{"formula": "CaMg₂As₂", "sg": "P3̄m1", "case": "(0001) in-plane biaxial strain of -0.8%", "xc": "PET-OMat-S+D3(BJ) (machine-learned potential)", "volume [Å³ per atom]": 22.4, "experiment": "unstrained CaMg2As2 (P-3m1): volume 23.26 Å³/atom (diffraction)"}
{"formula": "Ba₂LaTaO₆", "sg": "R3̄", "case": "-1.5% uniaxial strain parallel to [0001]", "xc": "PET-OMAD-S (machine-learned potential)", "volume [Å³ per atom]": 16.0}
{"formula": "V₂Se₅", "sg": "I4/mmm", "case": "at 6 GPa", "xc": "PET-OMat-S (machine-learned potential)", "volume [Å³ per atom]": 28.8}
{"formula": "trirutile Al₂TeO₆", "xc": "DFT (PBE)", "volume [Å³ per atom]": 10.0}
{"formula": "Ge₄SSe₂Te", "sg": "Pm", "case": "(001) in-plane biaxial strain of +2.25%", "xc": "rVV10", "volume [Å³ per atom]": 26.6}
{"formula": "NbMoCN", "sg": "P3m1", "case": "+1.5% uniaxial strain parallel to [0001]", "xc": "PET-MAD-S 1.6 (machine-learned potential)", "volume [Å³ per atom]": 10.6}
{"formula": "IrRh2Sn", "sg": "I4/mmm", "case": "+3.6% uniaxial strain along [001]", "xc": "r2SCAN meta-GGA", "volume [Å³ per atom]": 15.5}
{"formula": "TaSbO₅", "sg": "I4mm", "xc": "r²SCAN+rVV10", "volume [Å³ per atom]": 18.3}
{"formula": "CrMnP₂", "sg": "P3̄m1", "xc": "DFT (PBE)", "volume [Å³ per atom]": 12.5}
{"formula": "Ni₂InSb", "sg": "Pmn2₁", "case": "-3% uniaxial strain parallel to [001]", "xc": "CHGNet 0.3.0 (machine-learned potential)", "volume [Å³ per atom]": 16.8}
{"formula": "Mn₃AuZn₂", "sg": "Cmmm", "xc": "r2SCAN meta-GGA", "volume [Å³ per atom]": 15.0}
{"formula": "In₂Al₃P₂As₃", "sg": "Cm", "xc": "DFT (PBE)", "volume [Å³ per atom]": 24.6}